Computed values

Task: estimate the PBEsol result for wurtzite lithium fluoride (P6₃mc) (+1% biaxial strain in the (0001) plane) (remark: without LO-TO splitting).
Answer: highest Γ-point phonon frequency 517 cm⁻¹
Experimentally, unstrained LiF (Fm-3m) has a highest zone-centre phonon of 305.2 cm⁻¹.

Task: estimate the PBE result for Nb₂S₅ (I4/mmm) (remark: without LO-TO splitting).
Answer: highest Γ-point phonon frequency 501 cm⁻¹

Q: What does PET-MAD-S 1.6+D3(BJ) (machine-learned potential) give for a free-standing 2D crystal of GaTe (gallium monotelluride) (+1% uniaxial strain in its plane, at right angles to a shortest lattice vector) (remark: without LO-TO splitting)?
A: The highest Γ-point phonon frequency is 291 cm⁻¹.

Task: estimate the PBEsol result for InFeNAs (P3m1) (remark: without LO-TO splitting).
Answer: highest Γ-point phonon frequency 642 cm⁻¹

Task: estimate the PET-OMat-S (machine-learned potential) result for Zn₂HgTe₃ (I4̄m2) (remark: without LO-TO splitting).
Answer: highest Γ-point phonon frequency 175 cm⁻¹

Q: What does PET-OMat-S (machine-learned potential) give for Nb₄CN₃ (Pm3̄m) (remark: without LO-TO splitting)?
A: The highest Γ-point phonon frequency is 506 cm⁻¹.

Q: What does MACE-MPA-0 (machine-learned potential) give for ZrTaNb₅N₇ (Cm) (remark: without LO-TO splitting)?
A: The highest Γ-point phonon frequency is 554 cm⁻¹.

Q: What does PBEsol+D3(BJ) give for MgZnSe₂ (P3m1) (-1.6% biaxial strain in the (0001) plane) (remark: without LO-TO splitting)?
A: The highest Γ-point phonon frequency is 319 cm⁻¹.

Q: What does PBE give for TiSiC2 (P3m1) (-3% uniaxial strain along [0001], other dimensions held) (remark: without LO-TO splitting)?
A: The highest Γ-point phonon frequency is 824 cm⁻¹.

Q: What does PBEsol give for a free-standing 2D crystal of ScSbSeTe₂ (+4% biaxial strain in its plane) (remark: without LO-TO splitting)?
A: The highest Γ-point phonon frequency is 228 cm⁻¹.

Q: What does SevenNet-l3i5 (machine-learned potential) give for In2PSb (R3m) (remark: without LO-TO splitting)?
A: The highest Γ-point phonon frequency is 296 cm⁻¹.

Task: estimate the r2SCAN result for cubic rubidium calcium tribromide (remark: without LO-TO splitting).
Answer: highest Γ-point phonon frequency 216 cm⁻¹

Q: What does PBE give for zinc-blende ZnSe (F-43m) (+2% biaxial strain in the (111) plane, other dimensions held) (remark: without LO-TO splitting)?
A: The highest Γ-point phonon frequency is 186 cm⁻¹.
As measured, unstrained ZnSe (zinc blende, F-43m) has a highest zone-centre phonon of 205 cm⁻¹ (powder, 300 K, Raman scattering).

Task: estimate the MACE-MPA-0 (machine-learned potential) result for GeSi₂ (P3̄m1) (+1.2% biaxial strain in the (0001) plane) (remark: without LO-TO splitting).
Answer: highest Γ-point phonon frequency 411 cm⁻¹

Q: What does rVV10 give for Si₂GeSn (R3m) (+2.4% uniaxial strain along [1-100]) (remark: without LO-TO splitting)?
A: The highest Γ-point phonon frequency is 357 cm⁻¹.

Q: What does GFN1-xTB (tight binding) give for hcp Cu (P63/mmc) (+3% biaxial strain in the (11-20) plane) (remark: without LO-TO splitting)?
A: The highest Γ-point phonon frequency is 120 cm⁻¹.